Computed values

At the SG4 level, the point defect Ge_Pd^{0} in tetragonal SrPdRhGe2 (P4/nmm, #129) (supercell size: 30 atoms, reference: pure elements) (remark: doubtful: it includes the strain energy of another functional's geometry) shows a defect formation energy of 0.50 eV.
According to HSE06+D3(BJ), the point defect Cl_O in orthorhombic AgNCO (Cmcm, #63) (with 25% chlorine) has a calculated largest spacing between adjacent energy levels near the Fermi level of 3.669 eV and a calculated E_LUMO − E_HOMO of 0.000 eV. In experiments on undoped AgNCO (Cmcm), the optical gap is 4.0 eV (optical).
According to SCAN+rVV10, rhombohedral MgCN2 (10-10) (R-3m, #166) (7.5 Å slab) (remark: doubtful: it includes the strain energy of another functional's geometry) has a surface energy γ of 1.67 J/m2.
According to vdW-DF3-opt2, tetragonal Zr4NO (110) (I4_1md, #109) (10.7 Å slab) has a WF of 3.64 eV.